Formula & Space group & System & Method & Volume [Å³/atom] & measured \\
\hline
famatinite-type Cu$_3$AsSe$_4$ & - & - & r²SCAN & 21.4 & - \\
rhombohedral Nb$_5$C$_4$N & R$\bar{3}$m, #166 & - & MACE-MPA-0 (machine-learned potential) & 11.3 & - \\
hexagonal Cs$_5$KBi$_2$ & P$\bar{6}$m2, #187 & - & GGA-PBEsol & 53.5 & - \\
trigonal ZrHfSnS$_6$ & P3m1, #156 & - & rev-vdW-DF2 & 22.5 & - \\
wurtzite-stannite Cu2HgGeS4 & Pmn21 & +1.5% biaxial strain in the (010) plane & HSE06 & 20.5 & unstrained Cu2HgGeS4 (I-42m): volume = 19.84 Å³/atom (diffraction) \\
trigonal Sr$_2$CN$_2$H$_2$ & P$\bar{3}$m1, #164 & - & PET-OMat-S (machine-learned potential) & 17.2 & - \\
monoclinic Ag$_4$Zn$_2$SiGeSe$_4$Te$_4$ & C2, #5 & - & MACE-MPA-0 (machine-learned potential) & 28.2 & - \\
rhombohedral BaZnC$_2$O$_6$ & R$\bar{3}$m, #166 & - & r²SCAN & 12.2 & - \\
rhombohedral Co$_3$Ni$_2$Cu$_2$ & R3m, #160 & at 3 GPa & r²SCAN & 10.7 & - \\
AlB2-type molybdenum diboride & - & (11$\bar{2}$0) biaxial strain, ε = +3% & r²SCAN+D3(BJ) & 9.0 & unstrained MoB2 (P6/mmm): volume = 8.14 Å³/atom (diffraction) \\
monoclinic Rb$_4$ZnCdGeSn & Cm, #8 & ordered Cm structure with 67% unlike-atom pairs & r²SCAN & 38.5 & - \\
rhombohedral B$_6$P (boron subphosphide) & R$\bar{3}$m, #166 & - & r²SCAN & 8.7 & - \\